Calculated properties

With PBEsol, we obtain for TaSbV2O10 (P4) a unit-cell edge length a of 6.735 Å and a c-axis lattice parameter of 3.914 Å.

As measured, LuVO4 (zircon type, I41/amd) has a density of 6.23 g/cm³. With r²SCAN, we obtain for scheelite-type LuVO4 (I41/a) a unit-cell edge length a of 4.983 Å, a c-axis lattice parameter of 11.01 Å, a density of 7.047 g/cm3, an average nearest-neighbour interatomic distance of 1.825 Å and an average bond length from Lu to its 8 closest atoms of 2.324 Å.

Calculations on CdZn2O3 (Imm2) with PBEsol yield a unit-cell edge length a of 3.312 Å, a unit-cell parameter b of 10.04 Å, a c-axis lattice parameter of 4.741 Å, a density of 6.131 g/cm3, an average nearest-neighbour interatomic distance of 2.006 Å and a minimum nearest-neighbour distance of 1.964 Å.

Experimentally, Hf0.5Ti0.5O2 (Pbcn) has a density of 7.21 g/cm³. Calculations on ordered Hf0.5Ti0.5O2 (C2/m) with PBEsol yield a unit-cell edge length a of 12.64 Å, a unit-cell parameter b of 3.863 Å, a c-axis lattice parameter of 6.738 Å, a density of 6.127 g/cm3, an average nearest-neighbour interatomic distance of 1.904 Å and a conventional-cell β of 107.0 degrees.

With PBE+D3(BJ), we obtain for LiInBr2I2 (P2/m) a unit-cell edge length a of 6.649 Å, a unit-cell parameter b of 4.085 Å and a c-axis lattice parameter of 6.862 Å.

Calculations on a tellurium dopant on an antimony site (TeSb) in CuPt-ordered InAs0.5Sb0.5 (1 in every 7 substituted) with r²SCAN yield a unit-cell edge length a of 4.509 Å, a c-axis lattice parameter of 21.97 Å, a ⟨d⟩ from the doped site to its 4 NNs of 2.924 Å and a change in average atomic volume of 1.214 %.

Calculations on InGa2Al3N6 (Cm) with r²SCAN yield a unit-cell edge length a of 11.79 Å, a unit-cell parameter b of 3.195 Å and a c-axis lattice parameter of 7.596 Å.

With r²SCAN, we obtain for a 2D sheet of ordered Sb2Se1.5Te1.5 a unit-cell edge length a of 4.165 Å, a unit-cell parameter b of 7.210 Å and a vertical distance between the top and bottom atoms of 7.152 Å.

With PBEsol, we obtain for a gallium dopant on a silicon site (GaSi) (site 3 of 4) in Pt3PdSi4 (Pm) (1 in every 16 substituted) a unit-cell edge length a of 5.587 Å, a unit-cell parameter b of 3.556 Å, a c-axis lattice parameter of 5.979 Å, a ⟨d⟩ from the doped site to its 8 NNs of 2.645 Å and a change in average atomic volume of 0.317 %.

With r²SCAN, we obtain for an antimony dopant on a silicon site (SbSi) in LiRh2Si2 (P4/mbm) (1 in every 12 substituted) a unit-cell edge length a of 7.062 Å, a c-axis lattice parameter of 2.759 Å, a ⟨d⟩ from the doped site to its 11 NNs of 2.707 Å and a change in average atomic volume of 2.882 %.

With r²SCAN, we obtain for ordered Cd0.25Hg0.75Te (Pmm2) a unit-cell edge length a of 4.658 Å, a unit-cell parameter b of 18.69 Å and a c-axis lattice parameter of 6.530 Å.

Calculations on dirubidium molybdate (Rb2MoO4) (P-1) with PBEsol yield a unit-cell edge length a of 6.220 Å, a unit-cell parameter b of 7.099 Å and a c-axis lattice parameter of 7.819 Å.

With PBE+D3(BJ), we obtain for P substituting for Se (site 8 of 8) in In7GaSe8 (Pm) (12.5% P) a unit-cell edge length a of 6.976 Å, a unit-cell parameter b of 4.028 Å, a c-axis lattice parameter of 16.24 Å, a ⟨d⟩ from the doped site to its 3 NNs of 2.499 Å and a change in average atomic volume of -1.246 %.

Calculations on Ba2ScTaS6 (R-3) with PBE yield a unit-cell edge length a of 7.045 Å, a c-axis lattice parameter of 16.84 Å, a density of 4.769 g/cm3, an average nearest-neighbour interatomic distance of 2.598 Å and a minimum nearest-neighbour distance of 2.445 Å.

With PBE, we obtain for lanthanum lutetium oxide (LaLuO3) (P3m1) a unit-cell edge length a of 3.764 Å and a c-axis lattice parameter of 5.997 Å.

Calculations on ordered Cd0.5Hg0.5S0.75Se0.25 (R3m) with PBE yield a unit-cell edge length a of 4.264 Å and a c-axis lattice parameter of 41.70 Å.

With r2SCAN+D3(BJ), we obtain for a bismuth dopant on a selenium site (BiSe) (site 1 of 4) in SnPtS2Se2 (P3m1) (1 in every 12 substituted) a unit-cell edge length a of 3.701 Å, a c-axis lattice parameter of 22.95 Å, a ⟨d⟩ from the doped site to its 3 NNs of 2.717 Å and a change in average atomic volume of 0.618 %.

With PBEsol, we obtain for a sheet of PtSSe a unit-cell edge length a of 3.615 Å and a vertical distance between the top and bottom atoms of 2.526 Å.

In experiments on Li3Sb (Fm-3m), a = 6.572 Å (β, BiF3 type) and the density is 3.29 g/cm³ (β). With PBEsol, we obtain for cubic trilithium antimonide a unit-cell edge length a of 6.492 Å, a density of 3.461 g/cm3, an average nearest-neighbour interatomic distance of 2.811 Å and a minimum nearest-neighbour distance of 2.811 Å.

With r²SCAN, we obtain for a silicon dopant on an antimony site (SiSb) (site 1 of 2) in In7As4Sb3 (P1) (1 in every 6 substituted) a unit-cell edge length a of 6.266 Å, a unit-cell parameter b of 7.673 Å, a c-axis lattice parameter of 9.883 Å, a ⟨d⟩ from the doped site to its 4 NNs of 2.593 Å and a change in average atomic volume of -2.087 %.

Calculations on β-tin-type indium monoantimonide (ε_biaxial = -1%, strain plane (001)) with PBEsol yield a unit-cell edge length a of 5.750 Å and a c-axis lattice parameter of 3.192 Å.

Experiment gives LiAg2In (Fm-3m) a = 6.57 Å (290 K, X-ray powder diffraction). With PBE, we obtain for Heusler LiAg2In (Fm-3m) a unit-cell edge length a of 6.636 Å, a density of 7.671 g/cm3, an average nearest-neighbour interatomic distance of 2.873 Å and a minimum nearest-neighbour distance of 2.873 Å.

Calculations on Rb substituting for K in KScO2 (R-3m) (1 in 7) with LDA yield a unit-cell edge length a of 3.174 Å, a c-axis lattice parameter of 18.09 Å, a ⟨d⟩ from the doped site to its 6 NNs of 2.690 Å and a change in average atomic volume of 1.143 %.

With PBE, we obtain for O substituting for N (next to 3 Ge) in Ge3Si3N8 (P-6) (1 in 16) a unit-cell edge length a of 7.954 Å, a c-axis lattice parameter of 3.019 Å, a ⟨d⟩ from the doped site to its 3 NNs of 1.945 Å and a change in average atomic volume of 1.878 %.

Calculations on ordered Si1.5Ge0.5C (I-4m2) with PBEsol yield a unit-cell edge length a of 3.261 Å, a c-axis lattice parameter of 14.80 Å, a density of 3.817 g/cm3, an average nearest-neighbour interatomic distance of 1.989 Å and a minimum nearest-neighbour distance of 1.920 Å.

With PBEsol, we obtain for a vanadium dopant on a tungsten site in ordered W0.5Mo0.5O3 (Pc) (1 in every 4 substituted) (remark: doubtful: the cells may differ in a second way, such as a distortion that only some of them made, so their differences needn't come from the stated change) a unit-cell edge length a of 5.458 Å, a unit-cell parameter b of 5.497 Å, a c-axis lattice parameter of 7.378 Å, a ⟨d⟩ from the doped site to its 6 NNs of 1.917 Å and a change in average atomic volume of 2.725 %.

As measured, Pt3Cd (Pm-3m) has a = 3.977 Å (α', ordered Cu3Au type). With r²SCAN, we obtain for L12 Pt3Cd a unit-cell edge length a of 4.010 Å.

As measured, Nb3Ga (Pm-3n) has a = 5.165 Å (A15). With PBE, we obtain for A15 Nb3Ga a unit-cell edge length a of 5.176 Å.

With PBEsol, we obtain for NbTi (Cmmm) a unit-cell edge length a of 3.222 Å, a unit-cell parameter b of 4.569 Å, a c-axis lattice parameter of 4.588 Å, a density of 6.922 g/cm3, an average nearest-neighbour interatomic distance of 2.795 Å and a minimum nearest-neighbour distance of 2.795 Å.

With PBE, we obtain for a boron dopant on a carbon site (BC) (site 5 of 7) in 21R-carborundum (B doping level: 4.76%) a unit-cell edge length a of 3.102 Å, a c-axis lattice parameter of 53.46 Å, a ⟨d⟩ from the doped site to its 4 NNs of 1.952 Å and a change in average atomic volume of 1.078 %.

Calculations on WSiC2 (R3m) with r²SCAN yield a unit-cell edge length a of 3.101 Å and a c-axis lattice parameter of 16.77 Å.

With PBEsol, we obtain for copper indium selenide (CuInSe2) (P-4m2) a unit-cell edge length a of 4.103 Å and a c-axis lattice parameter of 5.737 Å.